Simulation summary

With HSE06, we obtain for Nb4Co3Ni3Cu2 in Pm (under biaxial strain of -0.8% in the (001) plane) an atomic volume of 13 Å³ per atom.
Calculations on PtSeTe in P3m1 with r2SCAN+rVV10 yield an atomic volume of 23 Å³ per atom.
Calculations on SrCaOsH6 in F-43m with HSE06 yield an atomic volume of 11 Å³ per atom.
With PBEsol, we obtain for Sr2PtCd3Ga4 in P-4m2 an atomic volume of 22 Å³ per atom.
Calculations on VNi in P4/mmm (uniaxial [001] strain of -1%) with MACE-MPA-0 (machine-learned potential) yield an atomic volume of 12 Å³ per atom.
With SevenNet-l3i5 (machine-learned potential), we obtain for Zn3HgSe4 in Pmm2 an atomic volume of 25 Å³ per atom.
With PBEsol, we obtain for Ta2Ga in I4/mmm an atomic volume of 17 Å³ per atom.
Measurements on C2H5N7O4 (P21/c) at ambient pressure find a volume of 9.37 Å³/atom (153 K, diffraction). With r2SCAN+rVV10, we obtain for C2H5N7O4 in P21/c (external pressure of 0.5 GPa) an atomic volume of 9 Å³ per atom.
Calculations on IrPtRh4Ni2Al8 in Imm2 (uniaxial [001] strain of -3%) with MACE-MPA-0 (machine-learned potential) yield an atomic volume of 13 Å³ per atom.
Calculations on Au2InAsSe4 in I-4 with r²SCAN yield an atomic volume of 28 Å³ per atom.
With r²SCAN, we obtain for Hf3Pb in Pm-3m an atomic volume of 22 Å³ per atom.
As measured, CaTiO3 (Pnma) has a volume of 11.18 Å³/atom (298 K, diffraction). Calculations on cubic CaTiO3 with r2SCAN+rVV10 yield an atomic volume of 11 Å³ per atom.
Measurements on AsSe (P21/c) at ambient pressure find a volume of 26.68 Å³/atom (diffraction). Calculations on AsSe in C2/c (external pressure of 3 GPa) with r2SCAN+D3(BJ) yield an atomic volume of 24 Å³ per atom.
With PBEsol, we obtain for Au2Pb5 in R-3m (at 0.5 GPa) an atomic volume of 28 Å³ per atom.
With PET-MAD-S 1.6 (machine-learned potential), we obtain for SnPTe3 in P21/m an atomic volume of 31 Å³ per atom.
With PBEsol, we obtain for V5B6 in Cmmm (-1.2% biaxial strain in the (001) plane) an atomic volume of 8 Å³ per atom.
Calculations on CTe2 in P42/mnm (external pressure of 0.5 GPa) with HSE06+D3 yield an atomic volume of 36 Å³ per atom.
With LDA, we obtain for Y3Tl in Pm-3m an atomic volume of 26 Å³ per atom.
With PBEsol, we obtain for TiTaNbN3 in P3m1 (external pressure of 6 GPa) an atomic volume of 10 Å³ per atom.
Calculations on InAl4PSb4 in I-4 (external pressure of 1 GPa) with r²SCAN yield an atomic volume of 28 Å³ per atom.
In the lab, InS (Pnnm) shows a volume of 23.29 Å³/atom (diffraction). Calculations on InS in I4/mmm with SCAN yield an atomic volume of 22 Å³ per atom.
In experiments on unstrained Sr2VO4 (I4/mmm), the volume is 13.22 Å³/atom (diffraction). With r²SCAN, we obtain for α-Sr2VO4 in I4/mmm (+0.75% biaxial strain in the (001) plane) an atomic volume of 13 Å³ per atom.
With PBEsol, we obtain for WZnO2 in R-3m an atomic volume of 12 Å³ per atom.
Measurements on C6H6I2N2O (P-1) find a volume of 13.46 Å³/atom (293 K, diffraction). Calculations on C6H6I2N2O in P-1 with r2SCAN+D3(BJ) yield an atomic volume of 13 Å³ per atom.